Calculated properties

We ran PBE on Ga₃AsSb₂ (100) in Imm2 (6.4 Å film) and found that its average distance from each atom to its closest neighbor is 2.560 Å, its distance between the top and bottom atomic planes of the slab is 4.873 Å and its closest atom–atom distance is 2.471 Å.
We ran mBJ on trigonal LiNbO₃ and found that its theoretical E_g is 4.23 eV. In the lab, it shows a band gap of 4.09 eV (UV absorption edge).
We ran PBE on alpha-quartz GeO₂ in P3₂21 and found that its volume is 14.4 Å^3/atom. When it is measured, the volume is 13.54 Å³/atom (298 K, diffraction).
When a neutral O vacancy (5-fold site) in YNiO3 in Pnma (40-atom cell) is calculated with PBE, the theoretical electronic gap between occupied and empty levels is 0.000 eV.
We ran r²SCAN on a neutral N-site vacancy (V_N) (site 4 of 5) in In₆N₅P in P3m1 (36-atom cell) and found that its mean density of states in a window of roughly ±0.4 eV centred on E_F is 0.121 states/eV per atom.
When a neutral Zr-site vacancy (V_Zr) in ordered Hf₀.₅Zr₀.₅H₂ in C2/m (24-atom cell, from the pure elements) is calculated with PET-OMat-S (machine-learned potential), the formation energy is 2.38 eV.
We ran PBEsol on InGa₄PSb₄ (010) in Cm (6.4 Å film) and found that its electron affinity (EA) is 4.65 eV.
When NbRuAl₂ in I-4m2 is calculated with PET-OMAD-S (machine-learned potential), the Voigt–Reuss–Hill shear modulus is 54.90 GPa, the Hill-averaged Young's modulus is 148.5 GPa, the elastic modulus C11 is 233.6 GPa, the elastic modulus C12 is 124.2 GPa, the elastic modulus C13 is 139.0 GPa and the elastic modulus C33 is 235.5 GPa.
When a neutral N-site vacancy (V_N) (next to 2 In and 4 Ti) in Ti₃InN₄ in Pm-3m (32-atom cell, from the pure elements) is calculated with PBEsol, the formation energy is 1.25 eV.
We ran PBE on Li at the Ag position (Li_Ag) (next to 4 Br and 2 Cl) in ordered AgBr₀.₇₅Cl₀.₂₅ in Pm-3m (1 in 16) (remark: doubtful) and found that its substitution energy E_sub is -2.46 eV.
When ordered Hg₀.₅Zn₀.₅Se (11-20) in R3m (8.3 Å film) is calculated with PET-MAD-S 1.6 (machine-learned potential), the E_surf is 0.26 J m-2.
We ran PBE on NiPtF₆ in R-3 and found that its maximum atom-resolved spin moment is 1.727 μB.
We ran revPBE on ilmenite CdTiO₃ (10-11) (4.3 Å film) and found that its electron affinity (EA) is 2.94 eV.
We ran PBEsol on the (111) surface of Rh in Fm-3m (6.6 Å film) and found that its work function φ is 5.19 eV. Measurements on it find a work function of 5.4 eV (fcc, (111) face).
We ran HSE06 on a (100) film of LaZnSbO (about 8 Å thick (on the ordered crystal's own axes), with Bi for the outermost Sb) and found that its ionization potential (IP) is 3.07 eV.
When a neutral C-on-Al antisite defect (C_Al) in 211 MAX phase V₂AlC (32-atom cell, from the pure elements) is calculated with PBEsol, the formation energy is 4.24 eV.
We ran PBEsol on Ta substituting for Hf in HfO2 in P42/nmc (under +0.5% of biaxial strain in the (001) plane, 1 in 8) and found that its cell parameter a is 3.570 Å, its length of lattice vector c is 5.087 Å, its average distance from the dopant site to its 4 nearest neighbors is 2.006 Å and its per-atom volume change ΔV/V_0 is -0.649 %.
When AlB2-type YB2 in P6/mmm is calculated with r2SCAN+rVV10 (remark: doubtful: it includes the strain energy of another functional's geometry), the enthalpy of formation is -0.66 eV per atom.
When B at the C position (B_C) (site 5 of 7) in 21R-SiC (4.76% B) is calculated with RPBE+D3, the theoretical largest energy gap near the Fermi level is 1.365 eV and the theoretical electronic gap between occupied and empty levels is 0.000 eV. Measurements on undoped SiC (21R, R3m) find a band gap of 2.86 eV (4.2 K, indirect, exciton gap (exciton binding energy not added)).
When a sheet of ordered Sn₀.₅Ge₀.₅Se in P2₁/m (1 layer) is calculated with SCAN, the electron affinity (EA) is 3.96 eV.
We ran PBEsol on In₂O₃ in C2/m and found that its cell parameter a is 12.09 Å, its unit-cell parameter b is 3.305 Å, its length of lattice vector c is 6.835 Å, its mass per unit volume is 7.034 g/cm^3, its average distance from each atom to its closest neighbor is 2.082 Å and its interaxial angle β in the conventional cell is 106.3 deg. Measurements on In2O3 (bixbyite, Ia-3) find a density of 7.12 g/cm³ (theoretical density from X-ray cell).
When HfTiSe4 in C2/m is calculated with PBE+D3(BJ), the volume is 22.4 Å^3/atom.
We ran PBE on TiVO4 in Pc and found that its volume is 10.4 Å^3/atom.
When α-quartz SiO₂ (0001) in P3₂21 (16.4 Å film) is calculated with SCAN, the ionization potential (IP) is 8.71 eV. When SiO2 (amorphous) is measured, the ionisation energy is 9.4 eV.